[PBEsol] NiAuAgPb (space group R-3m, #166), at a pressure of 5 GPa: DOS near EF (about ±0.2 eV) = 0.442 states/eV per atom
[PBE] CdSnO3 (space group R32), +3% biaxial strain in the (11-20) plane, other dimensions held: mean in-plane normal stress in the tension-positive convention = 7.612 GPa
[PBE] MgCd7O8 (space group Pm, #6): formation energy from the elements = -1.19 eV/atom
[LDA] SiGe7 (space group P3m1), -4.5% uniaxial strain along [0001], other dimensions held (remark: without LO-TO splitting): maximum zone-center phonon frequency (no LO-TO splitting) = 422 1/cm
[vdW-DF-cx] ScNaH2F2 (space group R3m, #160) (remark: doubtful): harmonic mean of the directional hole effective masses = 2.422 m_0
[SevenNet-l3i5 (machine-learned potential)] AgInAsI (space group R3m): atomic volume = 32.7 A^3/atom
[PET-OMat-S (machine-learned potential)] NiB (space group P6_3/mmc, #194), (0001)-plane biaxial strain: +3% (remark: without LO-TO splitting): maximum zone-center phonon frequency (no LO-TO splitting) = 1229 1/cm
[GFN1-xTB (tight binding)] delta′-Ti2N (space group I4_1/amd, #141), (001)-plane biaxial strain: +2%: E(ε) − E(0) = 5.704 meV/atom, mean in-plane normal stress in the tension-positive convention = 3.537 GPa
[r2SCAN] Ti3VSi2Ge2 (space group Pmmm, #47), at a pressure of 8 GPa: atomic volume = 14.0 A^3/atom
[MACE-MPA-0 (machine-learned potential)] Au4SnSiSb4 (space group Amm2) (remark: doubtful: it relaxed to a cell whose proportions differ from the given one's by over 8%; without LO-TO splitting): maximum zone-center phonon frequency (no LO-TO splitting) = 317 1/cm
[WC] TaNbC2 (space group P4/mmm, #123), under uniaxial strain of +1.5% in the [110] direction, other dimensions fixed: lowest zone-center optical phonon frequency (negative if imaginary) = 172.5 1/cm
[r2SCAN] Mg2CdZnSe4 (space group P4/mmm, #123), (110)-plane biaxial strain: -2.25% (remark: doubtful): DOS near EF (about ±0.2 eV) = 0.061 states/eV per atom
[PBE] Te3MoO12 (space group P4/m, #83): theoretical Eg (direct) = 0.681 eV
[PBEsol] Hf2NiCu (space group Amm2, #38): atomic volume = 16.1 A^3/atom
[PBEsol] InGaO3 (space group R-3, #148): atomic volume = 11.2 A^3/atom [experiment: InGaO3 (P63/mmc): volume 11.42 Å³/atom (diffraction)]
[PBEsol] WPO5 (space group Pnma, #62), +1% strain applied along the [010] axis: distance from O to its farthest first-shell neighbor = 1.861 Å, average lateral strain = -0.339 %